Q: What does DFT-PBE give for CuGaF6 [No. 150]?
A: The volume is 11.4 Å³ per atom.

Q: What does DFT-HSE06 give for cubic CsClO4 [F-43m]?
A: The volume is 21.7 Å³ per atom.
As measured, it has a volume of 21.01 Å³/atom (diffraction).

Q: What does DFT-r2SCAN give for Zr4CdZn2 [No. 65]?
A: The volume is 19.8 Å³ per atom.

Q: What does r2SCAN+rVV10 give for RuC3O3I2 [No. 12]?
A: The volume is 21.5 Å³ per atom.